First-principles data

InSc$_{2}$N$_{3}$ [Immm, orthorhombic] by HSEsol → theoretical band gap 2.2 eV
GeScGaS4 [I-4m2] by PBE → formation energy per atom -0.8 eV per atom
Mg$_{2}$PBr [R3m, rhombohedral] by GLLB-SC (remark: doubtful) → harmonic average of the effective mass of holes over crystal directions 0.581 m_e
TaBiCs$_{4}$Cl$_{12}$ [R$\bar{3}$m, rhombohedral], (0001) biaxial strain, ε$_{∥}$ = +1%, ε$_{⊥}$ = 0 by PW91 → harmonic average of the effective mass of holes over crystal directions 3.570 m_e
MnCdSe$_{2}$ [R3m, rhombohedral] by rSCAN (remark: not the ground state) → theoretical band gap 0.6 eV
LiHNb$_{2}$O$_{6}$ [R3, rhombohedral], P = 1.5 GPa by WC (remark: doubtful: the k-points may have missed a band edge, or a crossing of bands) → conduction-band effective mass 1.74 m_e
NiNaF3 [Pm-3m] by PBEsol (remark: doubtful) → theoretical density 3.930 g cm⁻³, mean nearest-neighbour distance 2.103 Å, a-axis lattice constant 3.884 Å, average distance from the Na site to its 12 nearest neighbors 2.746 Å
AlAuCl$_{4}$ [R$\bar{3}$m, rhombohedral] by PBE+D3 → near-Fermi-level density of states (DOS, window half-width ≈ 0.2 eV) 1.095 states/eV per atom
Cu$_{3}$NaO$_{2}$ [R$\bar{3}$m, rhombohedral], P = 10 GPa by PBEsol → volumetric change -9.681 %
β′-RuNb by PBEsol → near-Fermi-level density of states (DOS, window half-width ≈ 0.2 eV) 1.166 states/eV per atom, mean magnitude of the group velocity on the Fermi surface 4.629 10⁵ m/s
WVO$_{5}$ [Amm2, orthorhombic] by PBE → theoretical band gap 0.0 eV
BaTi2SnS6 [P4/mmm], at 2 GPa by PBE → mean atomic volume 21 A^3/atom
PbSe, freestanding sheet, keeping the SnSe lattice by PW91 (remark: doubtful: a control may not isolate what it is meant to, or may not be quite as described) → VBM depth below vacuum 4.3 eV
As2OTe2 [P4/nmm] by SCAN → theoretical band gap 0.0 eV
hexagonal close-packed Ir, ε$_{biax}$ = +1% in the (0001) plane by LAK → mean atomic volume 15 A^3/atom [expt.: unstrained Ir (Fm-3m): volume = 14.15 Å³/atom (diffraction)]
VMoTa$_{3}$C$_{5}$ [R3m, rhombohedral] by PET-OMAD-S (machine-learned potential) → bulk modulus B$_{0}$ 306 GPa
Ge$_{2}$Sb$_{2}$STe$_{4}$ [Cm, monoclinic] by PET-OMAD-S (machine-learned potential) → frequency of the lowest Γ-point optical mode (negative values denote imaginary frequencies) -138.2 cm^-1
Sn$_{3}$Si$_{4}$C$_{3}$Ge$_{4}$ [R3m, rhombohedral], P = 6 GPa by LDA → near-Fermi-level density of states (DOS, window half-width ≈ 0.4 eV) 0.295 states/eV per atom
ZnNiS$_{2}$ [C2/m, monoclinic] by PW91 → mean magnitude of the group velocity on the Fermi surface 2.467 10⁵ m/s
YScInN3 [P3m1], +4.5% shear strain between [11-20] and [1-100] by PBE → conduction-band effective mass 0.46 m_e
Pb$_{3}$V$_{10}$Si$_{3}$ [P$\bar{6}$2m, hexagonal] by AM05 → theoretical band gap 0.0 eV
FeBi$_{2}$ScO$_{6}$ [R3, rhombohedral], (0001) biaxial strain, ε$_{∥}$ = +2.25%, ε$_{⊥}$ = 0 by PBEsol (remark: not the ground state) → theoretical band gap 1.0 eV
InC [Fm$\bar{3}$m, cubic] by PBEsol → near-Fermi-level density of states (DOS, window half-width ≈ 0.2 eV) 0.507 states/eV per atom, mean magnitude of the group velocity on the Fermi surface 7.950 10⁵ m/s
HfTi3Si4 [Pmmm] by PET-OMAD-S (machine-learned potential) → mean atomic volume 15 A^3/atom
ZrMo$_{2}$N$_{3}$ [P$\bar{3}$m1, trigonal] by MACE-MPA-0 (machine-learned potential) (remark: without LO-TO splitting) → top zone-centre optical mode 518 cm^-1
In$_{2}$Ni$_{3}$Sb$_{2}$ [C2/m, monoclinic] by LAK → near-Fermi-level density of states (DOS, window half-width ≈ 0.2 eV) 0.443 states/eV per atom
Bi4O4TeSe [Cmmm], +2% uniaxial strain along [010] by HSE06@PBE → theoretical band gap 0.7 eV
In5Al3N8 [P3m1], +1.6% biaxial strain in the (0001) plane by PBE → conduction-band effective mass 0.08 m_e
cubic Laves phase Al$_{2}$Sc, +1.5% strain applied along the [111] axis by PET-OMAD-S (machine-learned potential) → mean atomic volume 18 A^3/atom
ordered Ga$_{0.5}$In$_{0.5}$N [R$\bar{3}$m, rhombohedral], ε$_{biax}$ = -3.6% in the (0001) plane by PBEsol → mean atomic volume 10 A^3/atom
MnNiP [P$\bar{6}$2m, hexagonal] by MACE-MPA-0 (machine-learned potential) → mean atomic volume 11 A^3/atom
CuFeI4 [Cm], -4.5% biaxial strain in the (001) plane by PBE → magnetization M 0.7 Bohr magnetons per atom